Calculated properties

| formula | symmetry | case | method | remark | result | experiment |
|---|---|---|---|---|---|---|
| brownmillerite C2A | - | - | r2SCAN meta-GGA | - | E$_{form}$ -3.31 eV per atom | Ca2Al2O5 (phase not stated): formation enthalpy = -707 kcal/mol (298 K) |
| Ca4CdO5 | I4/m | carriers: electrons | PBEsol, with the gap widened to HSE06's | - | high-frequency dielectric constant with the band gap corrected to the HSE06 value 3.8; static dielectric constant with the band gap corrected to the HSE06 value 16.8 | - |
| As$_{2}$CoZr$_{6}$ | P-62m | - | r2SCAN meta-GGA | - | electron-phonon resistivity at 300 K 61.9 μΩ-cm | - |
| Cl$_{6}$MnTl$_{2}$V | Fm-3m | - | r2SCAN+U+rVV10 | - | E$_{form}$ -1.44 eV per atom | - |
| InGe2SCl | P3m1 | - | vdW-DF3-opt2 | - | density 4.15 g/cm3; formation energy ΔE$_{cp}$ relative to the most competing phases 91 meV atom⁻¹ | - |
| LiPt2Zn | Fm-3m | - | GGA-PBEsol | - | electron-phonon resistivity at 300 K 3.9 μΩ-cm | - |
| B$_{2}$C$_{2}$Y | Pbam | - | PBEsol, quasi-harmonic to first order | - | direction-averaged linear CTE at 300 K from PBEsol 4.9 10⁻⁶/K; DFT-PBEsol average linear TEC in the range 300–1000 K 6.5 10⁻⁶/K; PBEsol Grüneisen parameter γ at 300 K 1.10; thermal pressure coefficient αK_T at 300 K (PBEsol) 2.45 MPa/K | - |
| BaN2 | Immm | - | r2SCAN meta-GGA | - | cell volume per atom 20.1 A^3/atom | BaN2 (C2/c): volume = 18.37 Å³/atom (295 K, diffraction) |
| Cs2Te2O5 | Amm2 | - | HSE06 with spin-orbit coupling | - | HSE06+SOC band gap 2.97 eV; HSE06 spin splitting at the valence band maximum 15 meV; α$_{R}$ (VBM, HSE06) 0.24 eV Å; proportion of spin along one axis at the top of the valence band (HSE06 functional) 51 %; overall single-axis fraction of the VBM spin texture (HSE06) 50 %; CB-edge spin splitting Δ$_{c}$ from HSE06 24 meV | - |
| Na2Ti(BO3)2 | R-3 | - | r2SCAN meta-GGA | - | electron band mass 2.86 m_0 | - |
| Al$_{3}$Ca$_{4}$Ga$_{3}$O$_{13}$ | P-43n | - | r2SCAN meta-GGA | without LO-TO splitting | ω$_{max}$(Γ) 852 1/cm | - |
| Pb2Ge7Te9 | P31m | - | r2SCAN+rVV10 | - | density 6.61 g/cm3; formation energy ΔE$_{cp}$ relative to the most competing phases 40 meV atom⁻¹; cohesive energy (E$_{coh}$) 3.30 eV per atom | - |